tetragonal Mn<sub>2</sub>HgTe<sub>3</sub> (space group I-4m2), ferromagnetic order
functional: PBEsol
unit-cell parameter a: 4.496 Å
cell parameter along the c axis: 18.74 Å
ρ: 6.078 g cm⁻³
mean NN distance: 2.713 Å

trigonal Te (space group P3<sub>1</sub>21)
functional: optB86b-vdW
theoretical energy band gap: 0.2 eV
measured: band gap = 0.33 eV (bulk)

monoclinic Y<sub>2</sub>SiGeO<sub>7</sub> (space group Cm), -3% strain along [010], no Poisson relaxation
functional: r2SCAN
remark: doubtful
direction-averaged hole mass m<sub>h</sub> (harmonic mean): 2.497 m_e

Sr2BN2Br (space group R-3m), -3% biaxial strain in the (0001) plane
functional: PBEsol
strain perpendicular to the (0001) plane: 2.568 %

orthorhombic perovskite KNbO<sub>3</sub>
functional: MACE-MPA-0 (machine-learned potential)
cell volume per atom: 14 Å3/atom
measured: volume = 12.94 Å³/atom (diffraction)

trigonal VSnSe<sub>4</sub> (space group P-3m1), [1-100], [0001] shear strain component = +3.6%
functional: LDA (VWN)
net magnetization: 0.2 μ_B/atom

orthorhombic ordered Mg<sub>0.5</sub>Zn<sub>0.5</sub>O (space group Pmn2<sub>1</sub>), +1% biaxial (001) strain at constant perpendicular cell length
functional: SevenNet-l3i5 (machine-learned potential)
ΔE vs. the undeformed cell: 2.050 meV atom⁻¹
mean biaxial stress (tension positive): 2.505 GPa

anti-CdCl2-type Cs<sub>2</sub>O, under biaxial strain of +1.2% in the (0001) plane
functional: PBEsol+D3(BJ)
cell volume per atom: 30 Å3/atom
measured: unstrained Cs2O (R-3m): volume = 33.10 Å³/atom (diffraction)

hexagonal NbMoS<sub>2</sub>Se<sub>2</sub> (space group P-6m2)
functional: MS2
average DOS within approximately ±0.2 eV of the Fermi level: 0.502 states/eV per atom

8H-ZnS, +3% strain applied along the [0001] axis
functional: Stillinger-Weber (force field)
cell volume per atom: 20 Å3/atom
measured: unstrained ZnS (8-layer polytype, P63mc): volume = 19.71 Å³/atom (diffraction)

rhombohedral InGa<sub>2</sub>AlO<sub>6</sub> (space group R3), +1.5% strain applied along the [0001] axis
functional: MACE-MPA-0 (machine-learned potential)
cell volume per atom: 10 Å3/atom

tetragonal La<sub>2</sub>O<sub>2</sub>Te (space group I4/mmm), under biaxial strain of -1% in the (001) plane
functional: PBE
remark: without LO-TO splitting
maximum zone-center phonon frequency (no LO-TO splitting): 417 cm-1

hexagonal MoSeTe (space group P-6m2)
functional: revPBE
electron effective mass: 0.71 m_e

kappa-Al<sub>2</sub>O<sub>3</sub>, [001], [010] shear strain component = +4.5%
functional: PET-MAD-S 1.6 (machine-learned potential)
ΔE vs. the undeformed cell: 6.419 meV atom⁻¹
shear component of the stress tensor: 4.998 GPa

monoclinic ordered AlAs<sub>0.6</sub>Sb<sub>0.4</sub> (space group C2)
functional: PET-OMAD-S+D3(BJ) (machine-learned potential)
bulk modulus B: 64 GPa

rhombohedral Ca<sub>2</sub>Ni<sub>5</sub>Ga<sub>6</sub>Al<sub>6</sub> (space group R-3m)
functional: PBE
cell volume per atom: 16 Å3/atom